DFT results

SnPb3O4 (I4mm), sheet, 3 layers | DFT (LDA) (remark: doubtful) | conduction band minimum below the vacuum level 2.39 eV
GeSb2S2Te2 (R3m), 2D sheet, 1L | r2SCAN+rVV10 (remark: doubtful) | conduction band minimum below the vacuum level 4.99 eV
GeSc2Te4 (I-4m2), (100) surface, 14.6 Å film | DFT-PBEsol | conduction band minimum below the vacuum level 4.37 eV
ZnSnBr6 (R3), 2D sheet, 2-layer | HSE06@PBE | conduction band minimum below the vacuum level 4.93 eV
rock salt lead(II) selenide (Fm-3m), (110) surface, film thickness 13.1 Å | DFT-PBE | conduction band minimum below the vacuum level 3.75 eV [experiment: PbSe (Fm-3m): electron affinity = 4.2 eV]
lanthanum lutetium oxide, thin film exposing the (11-20) face, roughly 8 angstroms thick, using the ordered phase's crystallographic axes, outermost lanthanum atoms replaced by scandium | SCAN | conduction band minimum below the vacuum level 2.03 eV
Al4TeSeS2, 2D sheet | PBEsol+D3(BJ) (remark: doubtful) | conduction band minimum below the vacuum level 3.98 eV
InGaAs2 (Cm), (010) surface, film thickness 6.2 Å | r2SCAN+D3(BJ) | conduction band minimum below the vacuum level 4.61 eV
GeSiO4 (P21/c), (010) surface, film thickness 6.5 Å | vdW-DF-cx | conduction band minimum below the vacuum level 5.54 eV
GaAlAsSb (Cm), (010) surface, 4.2 Å film | DFT-r2SCAN | conduction band minimum below the vacuum level 3.70 eV
CaMg2Sb2, thin film exposing the (0001) face, thickness ≈ 8 Å, Pb substituted for the outermost Mg | HSE06@PBE (remark: doubtful: the step to a band edge, which was taken from another method's bands, may not hold here) | conduction band minimum below the vacuum level 3.05 eV
GeSSe (P3m1), 2D sheet, 1L | PBEsol+D3(BJ) (remark: doubtful) | conduction band minimum below the vacuum level 5.93 eV
HfSSe, sheet | DFT-PBEsol (remark: doubtful) | conduction band minimum below the vacuum level 5.08 eV
GaAlO3 (R3c), (11-20) surface, film thickness 9.8 Å | PBE+D3(BJ) | conduction band minimum below the vacuum level 4.74 eV
zinc blende indium(III) phosphide (F-43m), (110) surface, film thickness 10.4 Å | HSE06@PBE | conduction band minimum below the vacuum level 3.94 eV [experiment: electron affinity = 4.38 eV (single crystal, (110) face, photoelectric threshold minus gap)]
Ga2AlAsSb2 (Imm2), (100) surface, film thickness 6.4 Å | DFT-PBE | conduction band minimum below the vacuum level 4.65 eV
strontium dihydride (Fm-3m), (110) surface, film thickness 8.3 Å | DFT (LDA) | conduction band minimum below the vacuum level 2.28 eV
3C-gallium(III) phosphide, (110) surface, film thickness 3.9 Å | PBEsol+SOC | conduction band minimum below the vacuum level 3.79 eV [experiment: electron affinity = 3.74 eV ((110) face, photoemission ionisation energy less the band gap)]
InAlN2 (I-42d), (110) surface, film thickness 6.7 Å | DFT-PBEsol | conduction band minimum below the vacuum level 4.42 eV
Ge2SSe (Pmc21), 2D sheet, 1L | DFT (LDA) | conduction band minimum below the vacuum level 3.93 eV
3R-MoSSe (R3m), sheet, 1 layer | rev-vdW-DF2 (remark: doubtful) | conduction band minimum below the vacuum level 3.70 eV
red mercury(II) iodide, 2D sheet, 3-layer | DFT-HSE06 | conduction band minimum below the vacuum level 4.32 eV
KLiAu2S2 (Amm2), (010) surface, 11.7 Å film | HSE06@PBE (remark: doubtful: the cells may differ in a second way, such as a distortion that only some of them made, so their differences needn't come from the stated change) | conduction band minimum below the vacuum level 2.46 eV
Al2NP (P3m1), (11-20) surface, film thickness 7.0 Å | HSEsol | conduction band minimum below the vacuum level 3.51 eV
CsBSe3 (P21/c), (001) surface, 11.8 Å film | PBE0@PBE | conduction band minimum below the vacuum level 2.33 eV
Al2PAs (P3m1), (11-20) surface, film thickness 15.7 Å | HSE06@PBE | conduction band minimum below the vacuum level 3.57 eV
Bi3SbTe6, neutral Te vacancy (site 1 of 6) in a sheet, periodic cell with 20 atoms | DFT-PBE | conduction band minimum below the vacuum level 4.36 eV
hexagonal diamond Si (P63/mmc), (0001) surface, 12.7 Å film, hydrogen-capped | DFT-PBEsol | conduction band minimum below the vacuum level 3.88 eV
In2NP (P3m1), (11-20) surface, film thickness 7.8 Å | DFT-PBE | conduction band minimum below the vacuum level 4.60 eV
BeF2 (P6222), (10-11) surface, 13.3 Å film | DFT-HSE06 | conduction band minimum below the vacuum level 2.19 eV
orthorhombic zinc germanium dinitride (Pna21), (100) surface, film thickness 13.8 Å | PBE+D3 | conduction band minimum below the vacuum level 4.14 eV
Ga4AlAs5 (Cm), (010) surface, film thickness 6.0 Å | DFT (LDA) | conduction band minimum below the vacuum level 5.13 eV